- Ni3GeS5 (space group P21/c): r²SCAN+rVV10 highest magnetic moment on any atom 0.86 μB, magnetisation μ_0M 0.00 T, Fermi-level spin polarization magnitude 0.00 %, energy advantage of parallel spin alignment over the best alternative arrangement -40 meV per magnetic atom
- FeCoCu2Be3 (space group Cmcm): DFT (r2SCAN) (remark: the magnetic order is undecided) highest magnetic moment on any atom 2.11 μB, magnetisation μ_0M 0.37 T, Fermi-level spin polarization magnitude 39 %
- ScNbF7 (space group I4/mmm): HSE06+D3 calculated band gap 4.1 eV
- Sr4O3 (space group C2/m): DFT (r2SCAN) average volume per atom 22 Å³/atom
- Co2Pt8Be7Ga3 (space group Pmmm), NM calculation: DFT (r2SCAN) calculated density 13.61 g/cm^3, cohesive energy 5.13 eV per atom, N(E_F) 0.222 per eV per atom
- FeVO(PO4) (space group C2/c): a test of r²SCAN+U's magnetic order (no splitting calculated) (remark: not an altermagnet) average altermagnetic spin splitting (HSE06) 0.000 eV
- KV3Si6O17 (space group C2/m): r²SCAN+U+rVV10 calculated density 3.21 g/cm^3, decomposition energy (negative if stable) 30 meV per atom
- Cu4MgO3 (space group Immm): DFT (r2SCAN) net magnetization 0.0 Bohr magnetons per atom
- YMn4C4 (space group I4/m): DFT (r2SCAN) calculated density 6.09 g/cm^3, decomposition energy (negative if stable) 76 meV per atom, cohesive energy 5.40 eV per atom, N(E_F) 0.39 per eV per atom
- Sc5MgSi (space group Cm): DFT (r2SCAN) heat of formation -0.2 eV per atom
- NbVS3 (space group P2_1/m): r²SCAN+rVV10 average volume per atom 17 Å³/atom
- BaSrCu2S3 (space group C2/c): DFT (r2SCAN) calculated lowest direct bandgap 1.75 eV
- Ge2SiP4 (space group P-3m1): r²SCAN+rVV10 average volume per atom 20 Å³/atom
- potassium neodymium tetraphosphate (KNdP4O12) (space group P2_1): r²SCAN0 (remark: 4f levels left out) calculated band gap 8.6 eV
- niobium monosulfide (NbS) (space group P-6m2): DFT (r2SCAN) average volume per atom 16 Å³/atom; vs experimental value: volume = 15.55 Å³/atom (diffraction)
- Mg2MnRuN4 (space group P2_1/m): DFT (r2SCAN) net magnetization 0.0 Bohr magnetons per atom
- FePd6Au (space group I4_1/amd), (103)-oriented surface: DFT (r2SCAN) WF 4.8 eV
- ScHfPt6 (space group R-3m): MS2 heat of formation -1.1 eV per atom
- Fe6Ni2N (space group P4/mmm), (001)-oriented surface: DFT (r2SCAN) surface energy γ 1.7 J m⁻²
- LaNbF7 (space group P21): r²SCAN+rVV10 average volume per atom 16 Å³/atom
- TiCr2Ir3 (space group P6_3/mmc): DFT (r2SCAN) heat of formation -0.3 eV per atom
- FeIr3 (space group I4/mmm), (213)-oriented surface: DFT (r2SCAN) surface energy γ 2.7 J m⁻²
- Sr2Cu8Fe6O15 (space group C2): r²SCAN+U modulus of rigidity (G) 23 GPa, E-modulus 63 GPa
- NaTaNb2N4 (space group Pmma), (201) surface: DFT (r2SCAN) surface energy γ 1.8 J m⁻²